Computed values

DFT-PBEsol run on Ta2W3N5 in Amm2 finished: cell volume per atom = 10.3 A^3/atom
DFT-PBEsol run on Sn5S6 in C2/m finished: theoretical Eg = 0.00 eV
DFT-r2SCAN run on BaTiO3 in P21/m finished: cell volume per atom = 19.2 A^3/atom; vs lab value: BaTiO3 (R3m): volume = 12.84 Å³/atom (diffraction)
rVV10 run on Hf5In3 in Cmmm (remark: doubtful: it includes the strain energy of another functional's geometry) finished: formation energy per atom = -0.06 eV per atom
r2SCAN+D3(BJ) run on TeAsI in P2_1/m, +2.4% (100) biaxial strain finished: electron band mass = 0.25 m_0
DFT-PBEsol run on TiFe4Ir in F-43m, [001] axis strained uniaxially by -1.2% finished: cell volume per atom = 11.8 A^3/atom
DFT-PBEsol run on Sn4B2TeSe in P-6m2, in the unit cell of Sn4C2TeSe finished: density of electronic states g(E) within roughly 0.2 eV on either side of the Fermi level = 0.324 states/eV per atom
DFT-r2SCAN run on Cs2NiRhS4 in P2/c, [010] axis strained uniaxially by -1% finished: d_max from Cs to its first coordination shell = 3.711 angstrom, average strain perpendicular to the loading direction = 0.244 %
BEEF-vdW run on Co2GaGe in Fm-3m, in the unit cell of Co2AlGe finished: magnetic moment = 0.31 Bohr magnetons per atom
DFT-HSE06 run on beta-magnesium pyrophosphate (remark: doubtful: it includes the strain energy of another functional's geometry) finished: formation energy per atom = -2.72 eV per atom
SevenNet-l3i5 (machine-learned potential) run on CuO in Fm-3m finished: bulk modulus B0 = 172 GPa
SCAN run on Sr4Zr3O10 in I4/mmm, [100] axis strained uniaxially by +1% finished: directional harmonic mean hole mass ⟨1/mh*⟩⁻¹ = 1.403 m_0
DD-RSH-CAM run on C28F14S2 in P-1 finished: theoretical Eg = 3.51 eV
DFT-r2SCAN run on MnCo2Ni9 in P4/mmm, at 4 GPa finished: spin polarization around the Fermi energy = -67.37 %, largest atomic spin magnetic moment = 3.609 μ_B
DFT-PBE run on Ho3Cr3Ga in Cmcm finished: cell volume per atom = 21.4 A^3/atom
DFT-r2SCAN run on Cu2BiScSe4 in Pmm2 finished: total-energy difference E − E(ordered I-42m) = 0.294 meV atom⁻¹